Computed values

With OFR2, we obtain for selenium replacing nitrogen (Se_N) in trigonal dititanium nitride (P-3m1) (substituted fraction x = 1/9) a density of states N(E) averaged over approximately E_F ± 0.4 eV of 0.730 states/eV per atom. Calculations on tetragonal diiron boride with MS-PBEl yield a density of states N(E) averaged over approximately E_F ± 0.4 eV of 0.537 states/eV per atom, a spin polarisation near the Fermi level of -26.70 % and a largest on-site spin moment of 2.273 Bohr magnetons. Experimentally, it has an ordered moment of 1.9 μB (tetragonal CuAl2-type, for Fe). With TM, we obtain for Pb substituting for In in Au5In (R32) (1 in 4) (remark: doubtful) a density of states N(E) averaged over approximately E_F ± 0.4 eV of 0.333 states/eV per atom. With HSE12s, we obtain for strontium replacing lanthanum (Sr_La) (site 2 of 2) in rhombohedral La6IrCoPt2 (R3) (substituted fraction x = 1/24) a density of states N(E) averaged over approximately E_F ± 0.4 eV of 0.641 states/eV per atom. Calculations on orthorhombic HfNi3 (Pmmn) with hybrid DFT (HSE06) yield a density of states N(E) averaged over approximately E_F ± 0.4 eV of 0.310 states/eV per atom. Calculations on rhombohedral BiAs3 (R-3m) with DFT-PBEsol yield a density of states N(E) averaged over approximately E_F ± 0.4 eV of 0.229 states/eV per atom. With hybrid DFT (HSE06), we obtain for orthorhombic ZrTaNi4Si4 (Cmmm) a density of states N(E) averaged over approximately E_F ± 0.4 eV of 0.366 states/eV per atom, a largest normal-mode wavenumber at the simulation cell's Brillouin-zone center of 531.0 cm^-1 and an excess enthalpy over a mechanical mixture of I4/mmm TaNi2Si2 and I4/mmm ZrNi2Si2 of 9.321 meV atom⁻¹. With DFT (r2SCAN), we obtain for a neutral vacant molybdenum site (Vac_Mo) (site 3 of 3) in trigonal TiMo3C2N2 (P3m1) (32-atom supercell) a density of states N(E) averaged over approximately E_F ± 0.4 eV of 0.337 states/eV per atom, a spin polarisation near the Fermi level of 11.01 %, a net μ_spin per cell of 3.071 Bohr magnetons and a largest on-site spin moment of 0.445 Bohr magnetons. Calculations on tetragonal SrReSi (P4/nmm) with N12 yield a density of states N(E) averaged over approximately E_F ± 0.4 eV of 0.824 states/eV per atom. Calculations on mercury replacing silver (Hg_Ag) in monoclinic La2Ag2O5 (C2/m) (substituted fraction x = 1/8) with DFT-PBEsol yield a density of states N(E) averaged over approximately E_F ± 0.4 eV of 0.190 states/eV per atom. Calculations on ScTeSe (Cmcm) with HISS (remark: doubtful: the k-points may have missed a band edge, or a crossing of bands) yield a density of states N(E) averaged over approximately E_F ± 0.4 eV of 0.069 states/eV per atom. With DFT-PBEsol, we obtain for tetragonal tungsten digermanide (I4/mmm) a density of states N(E) averaged over approximately E_F ± 0.4 eV of 0.275 states/eV per atom. With rVV10, we obtain for boron replacing selenium (B_Se) (site 3 of 3) in monoclinic hafnium triselenide (P21/m) (substituted fraction x = 1/24) a density of states N(E) averaged over approximately E_F ± 0.4 eV of 0.195 states/eV per atom. With DFT (r2SCAN), we obtain for rhombohedral PdAu2Zn2 (R-3m) a density of states N(E) averaged over approximately E_F ± 0.4 eV of 0.232 states/eV per atom. With HSEsol, we obtain for tetragonal SnSi4CGe4 (I-4m2) a density of states N(E) averaged over approximately E_F ± 0.4 eV of 0.088 states/eV per atom. Calculations on hafnium replacing zirconium (Hf_Zr) (13-fold site) in hexagonal Zr6CoIn2 (P-62m) (substituted fraction x = 1/18) with DFT (r2SCAN) yield a density of states N(E) averaged over approximately E_F ± 0.4 eV of 1.060 states/eV per atom. Calculations on tetragonal CoCuSn4 (P4/mmm) with DFT (r2SCAN) yield a density of states N(E) averaged over approximately E_F ± 0.4 eV of 0.420 states/eV per atom. With r²SCAN+SOC, we obtain for Ta2NbV2N5 (P3m1) a density of states N(E) averaged over approximately E_F ± 0.4 eV of 0.111 states/eV per atom. Calculations on tetragonal cobalt distannide (I4/mcm) with SG4 yield a density of states N(E) averaged over approximately E_F ± 0.4 eV of 0.532 states/eV per atom. With hybrid DFT (HSE06), we obtain for a neutral vacant zinc site (Vac_Zn) (site 1 of 2) in monoclinic CaPt2Zn (C2/m) (36-atom supercell) a density of states N(E) averaged over approximately E_F ± 0.4 eV of 0.308 states/eV per atom. Calculations on a neutral tantalum-on-ruthenium antisite defect (Ta_Ru) (next to 4 Nb, 5 Ru and 4 Ta) in tetragonal TiTaNbRu3 (P4mm) (24-atom supercell) with DFT-PBEsol yield a density of states N(E) averaged over approximately E_F ± 0.4 eV of 0.707 states/eV per atom. With hybrid DFT (HSE06), we obtain for In substituting for Sn in PtNi5Sn2 (I4/mmm) (1 in 8) a density of states N(E) averaged over approximately E_F ± 0.4 eV of 0.475 states/eV per atom. Calculations on F substituting for O (site 1 of 8) in HfNb2TiO8 (Pm) (1 in 16) with hybrid DFT (HSE06) yield a density of states N(E) averaged over approximately E_F ± 0.4 eV of 0.213 states/eV per atom. With DFT (LDA), we obtain for aluminum replacing germanium (Al_Ge) (4-fold site) in orthorhombic Y2Co4GaGe3 (C222) (substituted fraction x = 1/9) a density of states N(E) averaged over approximately E_F ± 0.4 eV of 0.807 states/eV per atom. With DFT-PBEsol, we obtain for orthorhombic V3Ru (Cmcm) a density of states N(E) averaged over approximately E_F ± 0.4 eV of 0.681 states/eV per atom. Calculations on a neutral Pt vacancy in ScTi2PtN (I4/mcm) (30-atom cell) with optB88-vdW yield a density of states N(E) averaged over approximately E_F ± 0.4 eV of 0.674 states/eV per atom. With DFT (r2SCAN), we obtain for orthorhombic Ca3Zn (Cmcm) a density of states N(E) averaged over approximately E_F ± 0.4 eV of 0.983 states/eV per atom. With DFT-PBEsol, we obtain for Sb substituting for Si in Sc5Si2Bi (Fmmm) (1 in 8) a density of states N(E) averaged over approximately E_F ± 0.4 eV of 1.169 states/eV per atom. Calculations on a neutral vacant germanium site (Vac_Ge) in hexagonal Co3GaGe2 (P6/mmm) (36-atom supercell) with r²SCAN+rVV10 yield a density of states N(E) averaged over approximately E_F ± 0.4 eV of 0.618 states/eV per atom, a spin polarisation near the Fermi level of -31.47 % and a largest on-site spin moment of 1.474 Bohr magnetons. With hybrid DFT (HSE06), we obtain for a neutral Cu vacancy in BaCu2Si (R-3m) (32-atom cell) a density of states N(E) averaged over approximately E_F ± 0.4 eV of 0.322 states/eV per atom. With DFT (LDA), we obtain for tetragonal CrAu6In (P4/mmm) (remark: not the ground state) a density of states N(E) averaged over approximately E_F ± 0.4 eV of 0.457 states/eV per atom, a spin polarisation near the Fermi level of 7.65 % and a largest on-site spin moment of 3.595 Bohr magnetons. Calculations on phosphorus replacing arsenic (P_As) in tetragonal ScAsTe (P4/nmm) (substituted fraction x = 1/8) with M06-SX yield a density of states N(E) averaged over approximately E_F ± 0.4 eV of 0.220 states/eV per atom.